At the r2SCAN level, MnAg3 in No. 25 shows an electronic density of states near the Fermi level (within about 0.2 eV) of 0.426 states/eV per atom, a near-EF spin polarization of -32.36 % and a highest spin magnetic moment among all atomic sites of 4.114 μ_B.
According to PBE+D3(BJ), Al4AsPS3 in No. 187 has an electronic density of states near the Fermi level (within about 0.2 eV) of 0.167 states/eV per atom.
In experiments on Co (cubic close-packed (fcc), nanocrystalline, Fm-3m), the ordered moment is 1.8 μB (film, 21.6 nm, for Co, 300 K, SQUID magnetometry). According to PBE, Co in Fm-3m has an electronic density of states near the Fermi level (within about 0.2 eV) of 1.128 states/eV per atom, an average Fermi velocity of 3.792 10⁵ m/s, a near-EF spin polarization of -73.42 % and a highest spin magnetic moment among all atomic sites of 1.647 μ_B.
At the PBEsol level, HfMo2N3 in No. 164 shows an electronic density of states near the Fermi level (within about 0.2 eV) of 0.497 states/eV per atom.